Simulation summary

Crystal & Symmetry & Case & Method & Remark & Result & observed \\
\hline
Ag$_2$AsCsPRb$_3$ & Pm, monoclinic & - & MACE-MPA-0 (machine-learned potential) & - & volume 33.9 Å^3/atom & - \\
ordered Mo$_{0.75}$W$_{0.25}$Pt & Fmm2, orthorhombic & - & r2SCAN & - & mean bond length at the W site for 12-fold coordination 2.781 Å & - \\
TiV$_2$ & Fd$\bar{3}$m, cubic & - & r2SCAN & - & density of electronic states g(E) within roughly 0.4 eV on either side of the Fermi level 2.232 states/eV per atom & - \\
Ba$_2$Pb & Pnma, orthorhombic & - & r2SCAN & - & a-axis lattice constant 8.857 Å; b 5.743 Å; unit cell dimension c 10.70 Å; mass per unit volume 5.882 g/cm^3; ⟨d$_{NN}$⟩ 3.549 Å; shortest interatomic distance d$_{min}$ 3.513 Å & a = 8.651, b = 5.691, c = 10.618 Å (diffraction, on the paper's own axes) \\
Cu$_2$La$_3$ (101) surface & I4/mmm, tetragonal & 7.1 Å thick & PBEsol & - & theoretical VBM–CBM gap 0.00 eV & - \\
IrCoGe4 & P4/mmm & - & PBEsol & without LO-TO splitting & highest Γ-point phonon frequency 233 cm^-1 & - \\
hexagonal B$_2$Nb & - & Br-on-B substitution, 12.5% Br doping & SCAN+rVV10 & - & density of electronic states g(E) within roughly 0.4 eV on either side of the Fermi level 0.385 states/eV per atom & - \\
AuHf$_3$N & Pm$\bar{3}$m, cubic & - & MS-PBEl & - & volume 16.7 Å^3/atom & - \\
Ca3YAl8 & P3m1 & Sn substituting for Al (site 3 of 4), 1 in 24 & PBEsol & - & density of electronic states g(E) within roughly 0.4 eV on either side of the Fermi level 0.526 states/eV per atom & - \\
CoMn$_2$Sb (110) surface & F$\bar{4}$3m, cubic & 8.3 Å thick & SCAN+rVV10 & - & density of electronic states g(E) within roughly 0.2 eV on either side of the Fermi level 0.496 states/eV per atom; spin polarization near the Fermi level -10.71 %; largest local magnetic moment (spin contribution) 3.876 μ_B & - \\
Sc3Ru2Au & P4/mmm & (110) surface, 9.2 Å film & PBEsol & - & E$_{vac}$ − E$_F$ 4.08 eV & - \\
Mn$_2$SiW (110) surface & Fm$\bar{3}$m, cubic & 8.1 Å thick & HSE06 & - & theoretical VBM–CBM gap 0.00 eV & - \\
CaAl2Te4 & Cccm & - & r2SCAN & - & a-axis lattice constant 6.756 Å; b 11.56 Å; unit cell dimension c 11.56 Å & - \\
InPd$_4$Sb$_3$ & - & (010) film, film thickness ~11 Å, plane indexed on the ordered lattice, As replacing the outermost Sb atoms & r2SCAN & - & density of electronic states g(E) within roughly 0.2 eV on either side of the Fermi level 0.535 states/eV per atom & - \\
GeLa$_5$Rh$_2$ & Fmmm, orthorhombic & neutral Ge-on-Rh antisite defect, supercell of 32 atoms & BEEF-vdW & - & density of electronic states g(E) within roughly 0.4 eV on either side of the Fermi level 0.969 states/eV per atom & - \\
F$_2$O$_3$Sr$_4$ (010) surface & C2/m, monoclinic & 5.4 Å thick & HSEsol & - & theoretical direct gap E$_g$,dir 2.570 eV & - \\
AmCO$_5$Rb & P6$_3$/mmc, hexagonal & - & LDA+U & doubtful & density of electronic states g(E) within roughly 0.4 eV on either side of the Fermi level 0.043 states/eV per atom; spin polarization near the Fermi level 100 % & - \\
MoNbS$_6$V & Cm, monoclinic & sheet, 1 layer thick & r2SCAN & - & CBM depth below vacuum 5.93 eV & - \\
Al$_2$Ca$_3$Ga$_4$ & C2/m, monoclinic & - & HSE06 & - & theoretical VBM–CBM gap 0.00 eV & - \\
AlB2-type B$_2$V & - & W-on-vanadium substitution, sublattice concentration 1/8 & PBEsol & - & energy of substitution 1.81 eV & - \\
Mo$_2$Nb$_4$W$_3$ & P$\bar{3}$m1, trigonal & - & HSE06 & - & theoretical VBM–CBM gap 0.00 eV & - \\
Al3InGa4P6Sb2 & Pm & - & r²SCAN-L & doubtful: it includes the strain energy of another functional's geometry & mixing enthalpy with respect to R3m In$_2$Ga$_2$P$_3$Sb and R3m Al$_2$Ga$_2$P$_3$Sb 1.398 meV per atom & - \\
RbSb2 & C2/m & (110) surface, 4.0 Å film & HISS & doubtful: it includes the strain energy of another functional's geometry & γ$_{surf}$ 0.36 J m⁻² & - \\
HfS$_6$Se$_2$Zr$_3$ & P1, triclinic & neutral Li interstitial, supercell of 24 atoms & vdW-DF-C09 & - & theoretical widest band gap in the vicinity of the Fermi level 0.443 eV; theoretical ε(lowest unoccupied) − ε(highest occupied) 0.000 eV & - \\